Calculations on intermetallic Cr2NiIn in No. 12 with r2SCAN meta-GGA yield a calculated density of 7.66 g/cm^3, a signed distance to the hull of all other phases (positive above) of 32 meV per atom, a cohesive energy of 3.59 eV per atom and a density of states at the Fermi level of 0.31 per eV per atom.
With r2SCAN+U, we obtain for MgMo3O6 in Pc a largest site-resolved magnetic moment of 1.68 μ_B, a net magnetization of 0.00 T and an E(lowest non-FM order) − E(FM) of -78 meV per magnetic atom.
Calculations on the aluminum molybdenum oxide AlMo7O12 in No. 148 with r2SCAN+U yield an E_f of -2.09 eV per atom.
With r2SCAN meta-GGA, we obtain for the calcium ruthenium selenide CaRu2Se5 in No. 4 an E_f of -0.75 eV per atom.
With HSE06 hybrid DFT, we obtain for Mg3(BO3)(CO3)(OH) in No. 2 a HSE06 bulk modulus of 73 GPa, a shear modulus (HSE06) of 49 GPa, a HSE06 Young's modulus of 120 GPa and an E/ρ of 41.3 GPa cm³/g.
With r2SCAN+rVV10, we obtain for the copper platinum selenide CuPtSe2 in No. 71 a cell volume per atom of 19.9 Å3/atom.
Calculations on the nickel palladium boride NiPd8B in No. 12 (double counting: fixed, bands: pbesol, kelvin: 600) with PBEsol+DMFT at 600 K with a fixed double counting yield a magnetic-ion contribution to the states at the poorer edge of the DMFT gap (0 if there is no gap or a wide band sets it) of 0.00 %.
Calculations on intermetallic MnCo3Ga12 in No. 38 with r2SCAN meta-GGA yield a modulus of rigidity (G) of 68 GPa and a modulus of elasticity of 170 GPa.
Calculations on the calcium vanadium phosphide Ca5VP4 in No. 1 with r2SCAN meta-GGA yield a magnetization M of 0.00 μB per atom.
With r2SCAN meta-GGA, we obtain for the zinc aluminum nitride ZnAlN in No. 1 an E_f of -1.04 eV per atom.
Calculations on GaTiSbO6 in No. 102 with r2SCAN+rVV10 yield a cell volume per atom of 10.6 Å3/atom.
Calculations on NaSbF6 in No. 148 with r2SCAN meta-GGA yield a cell volume per atom of 15.1 Å3/atom. When NaSbF6 (Fm-3m) is measured, the volume is 17.13 Å³/atom (diffraction).